Calculated properties

| crystal | space group | method | result | lab value |
|---|---|---|---|---|
| monoclinic Al₂F₁₂Na₃Sc | #5 | r²SCAN | static k value 8 | - |
| Rh2Sb | Pnma | r²SCAN | calculated density 11.28 g cm⁻³; atomization energy per atom 4.85 eV atom⁻¹; density of states at the Fermi energy 0.62 per eV per atom | - |
| orthorhombic GeLi₂PbS₄ | #65 | r²SCAN | volume per atom 19 Å³ per atom | - |
| pyrochlore NaO₃Ta | - | r²SCAN | static k value 108 | NaO3Ta (Pnma): static permittivity = 113.8 (polycrystal, microwave measurement at 3.52 GHz) |
| hexagonal ClIZr | #187 | vdW-DF-cx | total magnetic moment per atom 0.0 μ_B/atom | - |
| Y4Rh9Ge5 | R-3m | PBEsol, Reuss's bound at 300 K | B_R (300 K, PBEsol) 163.2 GPa | - |
| hexagonal Hf₃O₉Ra₂Sr | #194 | r2SCAN, of the electrons alone, at long wavelengths | refraction index 2.031; optical birefringence 0.008 | - |
| orthorhombic Ga₈Tc₃Th₃ | #71 | r²SCAN | formation energy from the elements -0.5 eV atom⁻¹ | - |